First-principles data

VSnSe4, sheet, +1.6% biaxial strain in its plane; r2SCAN (remark: doubtful); net magnetization: 0.16 μB per atom
PdFe2 [Fmmm, #69], using the MnFe2 cell parameters; AM05; net magnetization: 1.57 μB per atom
FeCo3PtNi3 [P4mm, #99], uniaxial [001] strain of +2%; BLYP; net magnetization: 1.26 μB per atom
CoP2O6 [P4_2/mnm, #136]; rSCAN; net magnetization: 0.33 μB per atom
FeTa2O6 [P42/mnm], spins alternating (001) planes; r2SCAN; net magnetization: 0.00 μB per atom
Cs2MoNaF6 [Fm-3m, #225], biaxial ε_∥ = -2.4%, (111) plane; HSE06@PBE; net magnetization: 0.30 μB per atom
Cr3CoS4Br4, 2D form, uniaxially strained by +2.4% along a shortest lattice vector, transverse dimensions unchanged; PBE; net magnetization: 0.75 μB per atom
Mn2Sb2Te5 [P-3m1, #164], strained +1.5% in shear between [1-100] and [0001]; r2SCAN; net magnetization: 1.11 μB per atom
Co3O4 [Fd-3m], at 8 GPa; rev-vdW-DF2; net magnetization: 0.43 μB per atom
Co3NiCu3Zn [P-6m2, #187], under 8 GPa pressure; PW91; net magnetization: 0.60 μB per atom
La5MnOs3O16 [P-1, #2]; PBE+U; net magnetization: 0.08 μB per atom
OsFe3B4 [Pm, #6], biaxial ε_∥ = +2%, (001) plane; r2SCAN; net magnetization: 0.76 μB per atom
spinel MgTi2O4, biaxial ε_∥ = +2%, (001) plane; LDA; net magnetization: 0.00 μB per atom
Ag2Cu2TeO6 [C2/m]; r2SCAN; net magnetization: 0.00 μB per atom
Mg3MnTe4 [P-4m2, #115], (001) plane strained biaxially by +2.25%, remaining dimensions unchanged; PBE; net magnetization: 0.00 μB per atom
K2CoMnF8 [P2_1/c, #14]; r2SCAN; net magnetization: 0.00 μB per atom
NiTa5Sb9 [P4/n]; PBE; net magnetization: 0.00 μB per atom
antifluorite K2ReBr6, biaxial ε_∥ = +2%, (111) plane; revTPSS (remark: not the ground state); net magnetization: 0.33 μB per atom
RuCu2 [Fm-3m]; PBE; net magnetization: 0.60 μB per atom
EuIn2As2 [P63/mmc]; PBE+D3(BJ)+U; net magnetization: 1.40 μB per atom [observed: saturation moment per atom = 1.38 μB (single crystal, in a saturating field, 2 K, magnetization isotherm)]
MgMnGe [P4/nmm], -0.75% uniaxial strain along [001]; WC; net magnetization: 0.67 μB per atom
BaCr2Sb2O7 [C2, #5]; r2SCAN; net magnetization: 0.00 μB per atom
Mn3Al [I4/mmm, #139], biaxial ε_∥ = +2%, (001) plane; PBE; net magnetization: 0.28 μB per atom
Pb3Fe2WO9 [P-3m1, #164]; PBE+U; net magnetization: 0.00 μB per atom
K3Fe2NiF9 [P4/mmm]; PBE+U; net magnetization: 0.40 μB per atom
TiReS4 [P-6m2, #187], using the WReS4 cell parameters; r2SCAN; net magnetization: 0.14 μB per atom
CsYV2O7 [Pmc21]; r2SCAN; net magnetization: 0.00 μB per atom
Nd2CuO4 [Fmmm, #69]; r2SCAN; net magnetization: 0.00 μB per atom
MnFeCo2 [P4mm, #99], uniaxial [100] strain of +0.5%; PBEsol (remark: doubtful); net magnetization: 0.66 μB per atom
CsTlCrO3 [Cmcm, #63]; r2SCAN; net magnetization: 0.00 μB per atom
GdNi2Si2 [I4/mmm, #139]; PBEsol; net magnetization: 1.43 μB per atom
DyPt2Si2 [P4/nmm, #129]; PBEsol; net magnetization: 0.94 μB per atom